We ran BLYP on Bi substituting for Se in SrSe2 in C2/c (1 in 16) and found that its calculated widest gap near the Fermi level is 0.951 eV and its calculated gap between filled and empty levels is 0.000 eV.

When a neutral Se-on-S antisite in FeSeS in P213 (24-atom cell) is calculated with HSE12s, the calculated widest gap near the Fermi level is 2.216 eV and the calculated gap between filled and empty levels is 2.216 eV.

When undoped CdSnAs2 (I-42d) is measured, the band gap is 0.22 eV (polycrystal, 98% dense, thermal activation of high-temperature resistivity). When Zr substituting for Sn in chalcopyrite CdSnAs2 in I-42d (25% Zr) is calculated with B3LYP, the calculated widest gap near the Fermi level is 1.226 eV and the calculated gap between filled and empty levels is 1.226 eV.

In experiments on undoped AlSb (F-43m), the band gap is 1.6 eV. We ran DD-r2SCANH on a Ge_Al center in AlSb (1-in-27 replacement) (remark: doubtful: the k-mesh, or the interpolation on it, may be too coarse) and found that its calculated widest gap near the Fermi level is 0.462 eV, its net spin moment of the cell is 1 μB and its largest spin moment on one atom is 0.128 μB.

When an Ag_Mo center in majindeite (Mg₂Mo₃O₈) (1-in-6 replacement) is calculated with r2SCAN (remark: doubtful: this method may have relaxed the cell to another structure than the given one), the calculated widest gap near the Fermi level is 0.725 eV and the calculated gap between filled and empty levels is 0.000 eV.

We ran PBEsol on a sheet of LaHI2 and found that its calculated widest gap near the Fermi level is 3.032 eV and its calculated gap between filled and empty levels is 3.032 eV.

We ran HSE06 on a Mg_Ga center (site 7 of 7) in Ga₇P₄As₃ in Cm (1-in-14 replacement) and found that its calculated widest gap near the Fermi level is 1.773 eV and its calculated gap between filled and empty levels is 0.000 eV.

As measured, undoped CuAlSe2 (I-42d) has a band gap of 2.67 eV (direct). When a Te_Al center in chalcopyrite CuAlSe₂ (25% Te doping) is calculated with HSE06, the calculated widest gap near the Fermi level is 0.356 eV and the calculated gap between filled and empty levels is 0.000 eV.

We ran HSE06 on Pb4S3Te in Cmmm and found that its calculated widest gap near the Fermi level is 0.625 eV and its calculated gap between filled and empty levels is 0.625 eV.

We ran HSE06 on a P_Te center in Bi₂O₂Te in I4/mmm (1-in-5 replacement) and found that its calculated widest gap near the Fermi level is 0.514 eV and its calculated gap between filled and empty levels is 0.000 eV.

When an Au_Mg center in layered hexagonal MgMoN₂ (1-in-8 replacement) is calculated with mBEEF, the calculated widest gap near the Fermi level is 0.659 eV and the calculated gap between filled and empty levels is 0.000 eV.

When CdZnO2 in Pna21 is calculated with r2SCAN, the calculated widest gap near the Fermi level is 0.481 eV and the calculated gap between filled and empty levels is 0.481 eV.

In experiments on undoped ZnSnO3 (R-3), the optical gap is 3.7 eV (at an unstated temperature, by optical absorption). We ran GW (G0W0@r2SCAN) on a Cd_Sn center in ilmenite ZnSnO₃ (25% Cd doping) and found that its calculated widest gap near the Fermi level is 1.429 eV and its calculated gap between filled and empty levels is 0.922 eV.

When a Ni_Cu center in wurtzite-stannite MgCu₂SiSe₄ (1-in-8 replacement) is calculated with DD-RSH-CAM, the calculated widest gap near the Fermi level is 2.465 eV, the calculated gap between filled and empty levels is 2.465 eV, the net spin moment of the cell is 1 μB and the largest spin moment on one atom is 1.022 μB.

As measured, undoped Ca2SnO4 (Pbam) has a band gap of 5.05 eV. We ran HSE06 on a Mg_Ca center in Ca₂SnO₄ in Pbam (1-in-8 replacement) and found that its calculated widest gap near the Fermi level is 4.474 eV and its calculated gap between filled and empty levels is 4.474 eV.

When Hg₃S₂F₂ in I2₁3 is calculated with B1WC, the calculated widest gap near the Fermi level is 3.175 eV and the calculated gap between filled and empty levels is 3.175 eV.

We ran r2SCANh+SOC on a B_Ga center (site 2 of 2) in Ga₃AlP₂Sb₂ in Cmm2 (1-in-12 replacement) and found that its calculated widest gap near the Fermi level is 0.890 eV and its calculated gap between filled and empty levels is 0.890 eV.

In experiments on undoped Ag2In2SiS6 (monoclinic, Cc), the band gap is 2.41 eV. We ran HISS on a neutral V_S center (site 1 of 6) in Ag₂In₂SiS₆ in Cc (supercell size: 44 atoms) and found that its calculated widest gap near the Fermi level is 2.832 eV and its calculated gap between filled and empty levels is 2.832 eV.

When a S_Br center in FrMnBr₃ in P6₃/mmc (1-in-18 replacement) is calculated with DD-r2SCANH (remark: not the ground state), the calculated widest gap near the Fermi level is 2.786 eV, the net spin moment of the cell is 29 μB and the largest spin moment on one atom is 4.601 μB.

We ran HSE06 on Zr substituting for Ta in Ca2Ta2O7 in C2/m (1 in 6) and found that its calculated widest gap near the Fermi level is 4.948 eV, its calculated gap between filled and empty levels is 1.192 eV, its net spin moment of the cell is 1 μB and its largest spin moment on one atom is 0.479 μB.

We ran r2SCAN+rVV10 on a Br_O center in Sn₂OF₅ in C2/m (1-in-4 replacement) and found that its calculated widest gap near the Fermi level is 1.857 eV and its calculated gap between filled and empty levels is 0.000 eV.

We ran HSE06 on AgNCO in P2₁/m and found that its calculated widest gap near the Fermi level is 3.429 eV and its calculated gap between filled and empty levels is 3.429 eV.

We ran HSE06 on ZnTa2N4 in Fd-3m and found that its calculated widest gap near the Fermi level is 1.163 eV and its calculated gap between filled and empty levels is 1.163 eV.

When undoped Cu3V2O8 (P-1) is measured, the band gap is 2.18 eV (powder, diffuse reflectance). When a W_V center in α-Cu₃V₂O₈ (1-in-4 replacement) is calculated with HSE06 (remark: doubtful), the calculated widest gap near the Fermi level is 0.590 eV.

When In₃Al₄As₄Sb₃ in P1 is calculated with HSE06, the calculated widest gap near the Fermi level is 0.293 eV and the calculated gap between filled and empty levels is 0.293 eV.

When AuGa5Te8 in P-42m is calculated with HSE06, the calculated widest gap near the Fermi level is 0.925 eV and the calculated gap between filled and empty levels is 0.925 eV.

We ran HSE06 on an Ag_Au center in Cs₄AuH₃ in Pmmm (1-in-4 replacement) and found that its calculated widest gap near the Fermi level is 1.934 eV and its calculated gap between filled and empty levels is 1.934 eV.

We ran r2SCAN on a neutral As vacancy (site 4 of 8) in In7AlAs8 in R3m (48-atom cell) (remark: doubtful) and found that its calculated widest gap near the Fermi level is 0.216 eV.

We ran HSE06 on a Te_S center (site 2 of 3) in InPS₃Se in P1 (1-in-18 replacement) and found that its calculated widest gap near the Fermi level is 2.939 eV and its calculated gap between filled and empty levels is 2.939 eV.

When a P_S center (next to 3 Ba and 3 Ca) in Ba₂CaS₃ in P-3m1 (1-in-12 replacement) is calculated with LDA, the calculated widest gap near the Fermi level is 1.335 eV and the calculated gap between filled and empty levels is 0.000 eV.

When Rb₂Pt₃S₄ in Fmmm is calculated with RS-DDH, the calculated widest gap near the Fermi level is 2.705 eV and the calculated gap between filled and empty levels is 2.705 eV.

In experiments on undoped BaSi2 (orthorhombic BaSi2 type, Pnma), the band gap is 1.3 eV (300 K, indirect). When Pd substituting for Si (site 3 of 3) in BaSi2 in Pnma (1 in 16) is calculated with HSE06, the calculated widest gap near the Fermi level is 0.474 eV and the calculated gap between filled and empty levels is 0.206 eV.